We ran revTPSS on La$_4$Ni$_3$PtBi$_4$ intermetallic (P-43m) (remark: doubtful: it includes the strain energy of another functional's geometry) and found that its formation energy is -0.73 eV/atom.
When ordered Pt$_5$Si$_{0.5}$Ge$_{0.5}$ (P-1) is calculated with N12 (remark: doubtful: it relaxed to a cell whose proportions differ from the given one's by over 8%), the volume is 15.0 Å³/atom.
We ran HSE12s+SOC on Zr2Pt3Al (R-3m) and found that its calculated band gap is 0.00 eV.
When MgSiSe$_3$ (R-3) is calculated with rMS-RPBEl, the formation energy is -0.56 eV/atom.
We ran PBEsol+D3(BJ) on BiTlNa$_2$I$_4$Br$_2$ (P1) (remark: doubtful: it includes the strain energy of another functional's geometry) and found that its formation energy is -1.15 eV/atom.
When Sc$_3$SeO$_2$ (Immm) is calculated with DFT (r2SCAN), the lowest optical phonon at the zone centre (negative if imaginary) is -129.7 cm⁻¹.
We ran rVV10 on NbTaCTe$_2$ (C2/m) and found that its bulk modulus is 59 GPa.
We ran HISS+SOC on Zr2NbTiSi4 (Pm) and found that its density of states within about 0.2 eV of the Fermi level is 0.351 states/eV per atom.
When NbSrP$_2$O$_8$ (C2/m) is calculated with PET-OMat-S (machine-learned potential), the shear modulus (Hill average) is 39.09 GPa, the Young's modulus (Hill average) is 97.73 GPa, the Poisson's ratio (Hill average) is 0.250, the longitudinal speed of sound in a polycrystal is 5.717 km/s, the transverse speed of sound in a polycrystal is 3.300 km/s and the elastic Debye temperature is 449.6 K.
When NiCu intermetallic (I4$_1$/amd) (on the lattice of AuCu) is calculated with DFT (r2SCAN), the mean distance to the nearest neighbour is 2.687 Å and the mean distance from the Ni site to its 12 nearest neighbours is 2.748 Å.
We ran hybrid DFT (HSE06) on Fe$_2$Sr$_2$OS$_2$Br$_2$ (I4/mmm) and found that its formation energy is -1.55 eV/atom.
We ran LAK on Au2AgSb2Sn (P-4m2) (remark: doubtful: it includes the strain energy of another functional's geometry) and found that its formation energy is 0.11 eV/atom.
When Ir$_5$Pt intermetallic (P4/mmm) is calculated with vdW-DF-cx, the volume is 14.4 Å³/atom.
Experiment gives unstrained MgTe (P63mc) a volume of 32.42 Å³/atom (diffraction). When MgTe (F-43m) (-1% biaxial strain in the (111) plane) is calculated with DFT (PBEsol), the volume is 33.0 Å³/atom.
We ran DFT (PBEsol) on Cu$_2$BaGeSe$_4$ (I222) (+0.75% biaxial strain in the (001) plane) (remark: without LO-TO splitting) and found that its highest zone-center phonon is 276 cm-1.
When Y$_3$Ga$_2$InN$_6$ (yttrium gallium indium nitride) (C2/m) is calculated with TM, the volume is 12.8 Å³/atom.
We ran hybrid DFT (HSE06) on CdBe$_3$S$_2$Se$_2$ (R3m) (remark: doubtful: it includes the strain energy of another functional's geometry) and found that its formation energy is -0.85 eV/atom.
When GaMgAsO (Pca2$_1$) is calculated with DFT (r2SCAN) (remark: without LO-TO splitting), the highest zone-center phonon is 454 cm-1.
We ran hybrid DFT (HSE06) on ordered Zn$_{0.25}$Cd$_{0.75}$Te (I-42m) and found that its calculated band gap is 1.64 eV.
We ran hybrid DFT (HSE06) on V$_2$CuSi (vanadium copper silicide) (P4/mmm) and found that its volume is 12.4 Å³/atom.
When Ta2WMoC4 (Amm2) is calculated with PET-OMat-S (machine-learned potential), the formation energy is -0.25 eV/atom.
We ran DFT (PBEsol) on Al5As2Sb3 (Imm2) (remark: doubtful) and found that its static dielectric constant is 12.9.
When PbMgSSe (P4/mmm) is calculated with WC, the formation energy is -0.87 eV/atom.
When Al$_3$AsSb$_2$ (Imm2) (at 4.5 GPa) is calculated with DFT (PBEsol) (remark: without LO-TO splitting), the highest zone-center phonon is 374 cm-1.
When V$_2$AlC (vanadium aluminum carbide) (R-3m) (on the lattice of Ti2AlC) is calculated with DFT (PBEsol), the density of states within about 0.2 eV of the Fermi level is 0.884 states/eV per atom, the mean Fermi velocity is 2.374 10⁵ m/s, the Drude plasma energy (mean over directions) is 3.574 eV, the Drude plasma energy (in the basal plane) is 3.395 eV, the resistivity times mean free path, ρλ (mean over directions) is 12.14 10⁻¹⁶ Ω m² and the resistivity times mean free path, ρλ (in the basal plane) is 13.51 10⁻¹⁶ Ω m².
When SrCuGe$_2$ (strontium copper germanide) (R-3m) is calculated with MACE-MPA-0 (machine-learned potential) (remark: without LO-TO splitting), the highest zone-center phonon is 178 cm-1.
We ran TASK on ordered Cd$_{0.25}$Hg$_{0.25}$Zn$_{0.5}$S (I-4) and found that its electron effective mass is 0.21 m_e.
When MgNiP (magnesium nickel phosphide) (P4/nmm) is calculated with DFT (LDA), the density of states within about 0.2 eV of the Fermi level is 0.508 states/eV per atom.
When Al3PSb2 (P3m1) (at 1.5 GPa) is calculated with DFT (PBEsol), the change in volume is -2.316 %.
As measured, unstrained ZnCu2SiS4 (Pmn21) has a volume of 18.26 Å³/atom (296 K, diffraction). We ran SevenNet-l3i5 (machine-learned potential) on wurtz-kesterite ZnCu$_2$SiS$_4$ (+1.2% biaxial strain in the (100) plane) and found that its volume is 18.6 Å³/atom.
When NaLuAs2O6 (R3) is calculated with hybrid DFT (HSE06), the calculated band gap is 2.25 eV.
We ran DFT (LDA) on ordered Ti$_2$CGe$_{0.5}$Sn$_{0.5}$ (P-6m2) and found that its density of states within about 0.2 eV of the Fermi level is 0.425 states/eV per atom.